Hf2NbC2N (Imm2) by PET-MAD-S 1.6 (machine-learned potential) -> isotropic shear modulus μ (Hill approximation) 160.4 GPa, VRH Young's modulus 389.1 GPa, ν_VRH 0.213, polycrystalline P-wave velocity 6.201 km s⁻¹, polycrystalline shear wave velocity 3.744 km s⁻¹, θ_D from the mean sound velocity 541.2 K
RuNaS2 (P-3m1) by PET-OMat-S (machine-learned potential) -> V/N 18.2 Å3/atom
RhAuSe2 (P63/mmc) by GGA-PBEsol -> V/N 21.7 Å3/atom
CrHfN (P4/nmm) by GGA-PBEsol -> V/N 11.6 Å3/atom
L12 SnNi3 (Pm-3m), uniaxial strain ε = -2.4% along [001] by PET-OMat-S (machine-learned potential) -> V/N 12.8 Å3/atom [experiment: unstrained SnNi3 (Pm-3m): volume = 13.03 Å³/atom (diffraction)]
Tl2CaSe2O8 (R-3m), at the lattice parameters of SrTl2Se2O8 by GGA-PBEsol -> electron band mass 0.65 m_e
IrCs4S4 (C2/m), under uniaxial strain of +3% in the [100] direction, other dimensions fixed by HSE (remark: not the ground state) -> average nearest-neighbor distance 2.835 angstrom, min. Cs–1NN distance 3.485 angstrom, maximum first-shell bond length around cesium 4.106 angstrom
Cu4Ni3Ir (Cmm2) by GGA-PBEsol -> minimum optical phonon frequency ω_min at the Γ point (imaginary modes negative) 109.0 1/cm
Y3Sb2Se (Immm) by PET-OMAD-S (machine-learned potential) -> bulk modulus B 69 GPa
Al5Pt2Ir3 (P4/mmm), +2% biaxial strain parallel to (001), zero out-of-plane strain by vdW-DF-C09 -> density of states N(E) averaged over approximately E_F ± 0.2 eV 0.265 states/eV per atom
Ru2CaBa3Se9 (P-3m1) by GGA-PBEsol -> density of states N(E) averaged over approximately E_F ± 0.4 eV 0.823 states/eV per atom
Ru6SiSb (P4/mmm) by MACE-MPA-0 (machine-learned potential) -> minimum optical phonon frequency ω_min at the Γ point (imaginary modes negative) -94.20 1/cm